Simulation summary

Substitutional Mo on the Ti site (next to 4 Ga and 8 Ti) in Ti$_2$Ga (space group Cmcm, No. 63) (1 out of 24) was studied in r²SCAN, where its unit-cell parameter a equals 3.065 Å, its cell length b equals 13.90 Å, its lattice parameter c equals 4.518 Å, its mean dopant–neighbour distance over the 12 closest atoms equals 2.824 Å and its relative change in mean atomic volume equals -0.330 %.
Ca$_2$Co$_3$O$_5$ (space group Cmmm, No. 65) was studied in PBEsol, where its density of electronic states g(E) within roughly 0.4 eV on either side of the Fermi level equals 0.783 states/eV per atom, its spin polarization near E$_F$ equals -68.33 % and its max. atomic spin moment m$_s$ equals 1.501 μB.
Sb substituting for Bi in Sc4ZrNi2Bi (space group Fmmm) (1 in 4) was studied in HSE06, where its density of electronic states g(E) within roughly 0.4 eV on either side of the Fermi level equals 0.610 states/eV per atom.
A (10$\bar{1}$0) thin film of Co$_3$AuSn$_2$ (roughly 11 angstroms thick, using the ordered phase's crystallographic axes, outermost tin atoms replaced by bismuth) was studied in HSE06, where its density of electronic states g(E) within roughly 0.2 eV on either side of the Fermi level equals 0.239 states/eV per atom, its spin polarization near E$_F$ equals -1.56 % and its max. atomic spin moment m$_s$ equals 1.945 μB.
La$_3$AgO$_6$ (space group P2/m, No. 10) was studied in HSEsol, where its CBM effective mass equals 1.19 mₑ.
A (010) slab of La$_3$Co$_2$Ga$_3$ (space group C2/m, No. 12) (film thickness 6.5 Å) was studied in MACE-MPA-0 (machine-learned potential), where its surface energy γ equals 1.2 J/m^2.
Ga$_7$Te$_{10}$ (space group R32, No. 155) was studied in PET-MAD-S 1.6 (machine-learned potential), where its formation enthalpy equals -0.4 eV per atom. In experiments on it, the formation enthalpy is -958 kJ/mol, or -0.584 eV per atom (relying on a tabulated enthalpy of Ga₂Te₃, at 298 K, by the electromotive force method).
Within r2SCAN+rVV10, substitutional vanadium on the Nb site in NbRh (space group P4/mmm, No. 123) (1 out of 16) is found to have a substitutional energy of 0.1 eV.
Substitutional Co on the In site in rock-salt InAs (space group Fm$\bar{3}$m, No. 225) (1 out of 27) was studied in r²SCAN (remark: doubtful), where its density of electronic states g(E) within roughly 0.4 eV on either side of the Fermi level equals 0.453 states/eV per atom.
Within HSE06, Cd substituting for Al in Fe2AlB2 (space group P4/mbm) (1 in 6) is found to have a density of electronic states g(E) within roughly 0.4 eV on either side of the Fermi level of 0.147 states/eV per atom, a spin polarization near E$_F$ of -6.32 %, a net spin magnetization integrated over the cell of 19.95 μB and a max. atomic spin moment m$_s$ of 1.939 μB.
A (11$\bar{2}$0) slab of YZrP$_2$ (space group R$\bar{3}$m, No. 166) (film thickness 13.3 Å) was studied in r2SCAN+SOC, where its density of electronic states g(E) within roughly 0.2 eV on either side of the Fermi level equals 0.436 states/eV per atom.
Within PBEsol, the (11-20) surface of TiV2C2 (space group R-3m) (7.3 Å film) is found to have a density of electronic states g(E) within roughly 0.2 eV on either side of the Fermi level of 0.675 states/eV per atom.
Within PBEsol, CdAl$_4$AsP$_3$S (space group Pm, No. 6) is found to have a strong optical absorption onset E$_{onset}$ at 10 μm⁻¹ of 3.018 eV, a R(589 nm) of 29.24 %, a refractive index at 589 nm of 3.354, an optical extinction coefficient at a wavelength of 589 nm of 0.019, a refractive index at 193 nm of 1.449 and an optical extinction coefficient at a wavelength of 193 nm of 2.538.
LuSbI$_6$ (space group C2, No. 5) was studied in optB88-vdW, where its CBM effective mass equals 1.43 mₑ.
Rh substituting for Si in β-Si3N4 (space group P63/m) (1 in 18) was studied in mBJ, where its net spin magnetization integrated over the cell equals 1 μB and its max. atomic spin moment m$_s$ equals 0.538 μB.
Substitutional Pd on the Cu site in Cu$_3$Sn (space group P6$_3$/mmc, No. 194) (1 out of 18) was studied in MACE-MPA-0 (machine-learned potential), where its substitutional energy equals -0.8 eV.